Simulation summary

Crystal & Symmetry & System & Functional & Average volume per atom [A^3/atom] & experiment \\
\hline
intermetallic Ag$_4$Al$_3$ & Immm, no. 71 & biaxially strained by -1% in the (001) plane & PBEsol & 15.9 & - \\
ZnTiN$_2$ (zinc titanium nitride) & I-42d, no. 122 & - & PET-MAD-S 1.6 (machine-learned potential) & 11.9 & - \\
half-Heusler ScPtBi & - & - & PBEsol & 22.3 & - \\
Ag$_2$InSnSb$_2$ (silver indium tin antimonide) & Cm, no. 8 & - & HSE06 & 23.8 & - \\
intermetallic SrMg$_3$Ag$_2$ & P6/mmm, no. 191 & - & r²SCAN & 24.2 & - \\
Ga$_2$Si$_2$S$_3$O$_3$ & P1, no. 1 & - & optB88-vdW & 16.4 & - \\
intermetallic NbPtGa & F-43m, no. 216 & - & r²SCAN-L & 18.4 & - \\
B2 VRu & Pm-3m & - & OFR2 & 13.2 & volume 13.50 Å³/atom (diffraction) \\
Sc2AlTl & Fm-3m & - & PBEsol & 20.7 & - \\
ordered Cd$_{0.8}$Zn$_{0.2}$Se$_{0.4}$Te$_{0.6}$ & R3m, no. 160 & - & Stillinger-Weber (force field) & 30.2 & - \\
YZrTi$_2$P$_2$ (yttrium zirconium titanium phosphide) & I4mm, no. 107 & - & HSE06 & 17.5 & - \\
ordered Cd$_{0.5}$Hg$_{0.5}$Se$_{0.25}$S$_{0.75}$ & C2, no. 5 & - & r²SCAN & 26.5 & - \\
Sr$_2$HfS$_4$ (strontium hafnium sulfide) & I4/mmm, no. 139 & - & PBEsol & 25.1 & - \\
ordered In$_{0.75}$Al$_{0.25}$P$_{0.75}$As$_{0.25}$ & Amm2, no. 38 & - & PBEsol & 24.7 & - \\
ordered Zn$_{0.25}$Hg$_{0.75}$Te & Amm2, no. 38 & - & Stillinger-Weber (force field) & 35.0 & - \\
MgHg2ZnSe4 & R3m & +0.8% uniaxial strain along [0001] & SevenNet-0 (machine-learned potential) & 28.1 & - \\
LaRu$_2$SiAs & I4mm, no. 107 & - & LAK & 18.7 & - \\
ordered GaSe$_{0.5}$S$_{0.5}$ & R3m, no. 160 & uniaxially strained by +0.5% along [1-100] & SevenNet-l3i5+D3(BJ) (machine-learned potential) & 23.0 & - \\
intermetallic Pt$_2$Al$_3$ & P-3m1, no. 164 & - & PET-OMAD-S (machine-learned potential) & 15.9 & - \\
intermetallic ZrMoZn$_4$ & F-43m, no. 216 & biaxially strained by +1% in the (111) plane & HSEsol & 14.9 & - \\
intermetallic RuCoNiAl$_3$ & P4mm, no. 99 & biaxially strained by +2% in the (110) plane & r²SCAN & 12.5 & - \\
intermetallic CaMg & Cmmm, no. 65 & - & LDA & 28.7 & - \\
Ti2TaAl3 & P2/m & - & PBEsol & 15.9 & - \\
ZrSnO$_4$ (zirconium tin oxide) & C2/m, no. 12 & - & rigid-ion Morse (force field) & 14.5 & - \\